Computed values

ordered W0.5Mo0.5O3 (Amm2), +3% uniaxial strain along [010] | PET-OMat-S (machine-learned potential) | mean atomic volume 14.5 Å³/atom
ordered Mo0.375W0.625N (C2/m), +1.2% uniaxial strain along [001] | TPSS | mean atomic volume 10.2 Å³/atom
ordered Ge0.125Si0.875 (Cmm2), at 4.5 GPa | Tersoff (force field) | mean atomic volume 20.6 Å³/atom
LiAg2Al (Fm-3m) | LDA | mean atomic volume 14.7 Å³/atom; vs experiment: volume = 15.74 Å³/atom (diffraction)
ordered SnSe0.5Te0.5 (R-3m) | GGA-PBEsol | mean atomic volume 28.5 Å³/atom
SnCdSeTe (P4/nmm) | LDA | mean atomic volume 26.1 Å³/atom
ordered Ba0.5Sr0.5ZrO3 (Amm2), +1.2% uniaxial strain along [001] | r²SCAN | mean atomic volume 14.7 Å³/atom
NiCuAl (P3m1), +2.4% biaxial strain in the (10-10) plane | PET-OMAD-S (machine-learned potential) | mean atomic volume 12.4 Å³/atom
TiRu3O8 (C2/m) | GFN1-xTB (tight binding) | mean atomic volume 10.2 Å³/atom
Mn3AlC (Pm-3m) | GGA-PBE | mean atomic volume 11.0 Å³/atom
ZrNbF6 (Fm-3m) | GGA-PBEsol | mean atomic volume 17.5 Å³/atom
ordered Ge0.25Sn0.75O2 (Immm) | GGA-PBEsol | mean atomic volume 11.5 Å³/atom
CuAu-ordered In0.5Ga0.5Sb | PBE+D3 | mean atomic volume 32.4 Å³/atom
MgV2O6 (C2/m), +0.8% uniaxial strain along [100] | GGA-PBEsol | mean atomic volume 13.3 Å³/atom; vs experiment: unstrained MgV2O6 (C2/m): volume = 11.28 Å³/atom (diffraction)
TiSnS4 (Imma) | SevenNet-l3i5 (machine-learned potential) | mean atomic volume 22.6 Å³/atom
rocksalt germanium(II) selenide (Fm-3m) | SevenNet-0 (machine-learned potential) | mean atomic volume 23.2 Å³/atom; vs experiment: GeSe (Pnma): volume = 22.57 Å³/atom (diffraction)
B2AsSb (Pmm2) | r²SCAN | mean atomic volume 15.8 Å³/atom
rock-salt VN (Fm-3m) | PW91 | mean atomic volume 8.8 Å³/atom; vs experiment: volume = 8.82 Å³/atom (293 K, diffraction)
CrFeCoZn (F-43m) | PET-OMat-S (machine-learned potential) | mean atomic volume 12.3 Å³/atom
NaMnSb (P4/nmm), +2% uniaxial strain along [110] | CHGNet 0.3.0 (machine-learned potential) | mean atomic volume 24.4 Å³/atom
rocksalt zirconium(IV) carbide | GGA-PBE | mean atomic volume 13.1 Å³/atom; vs experiment: volume = 12.98 Å³/atom (298 K, diffraction)
ordered MgTe0.25Se0.75 (R3m), -1% biaxial strain in the (0001) plane | RPBE | mean atomic volume 29.2 Å³/atom
BaSrTi2O6 (P4mm), +0.8% uniaxial strain along [110] | GGA-PBEsol | mean atomic volume 12.3 Å³/atom
cubic lead hafnium oxide (Pm-3m) | PET-OMAD-S (machine-learned potential) | mean atomic volume 13.9 Å³/atom; vs experiment: PbHfO3 (Pbam): volume = 13.97 Å³/atom (diffraction)